Computed values

Q: What does HSE06@PBE give for a sheet of orthorhombic GeS in Pnma (1 layer)?
A: The calculated band gap is 2.42 eV.
In the lab, GeS (Pnma) shows a band gap of 1.6 eV (nanostructure, 60 layers, absorption edge).

Q: What does DFT (PBEsol) give for the (010) surface of AgCuSnSe3 in Cm (6.2 Å film)?
A: The calculated band gap is 0.16 eV.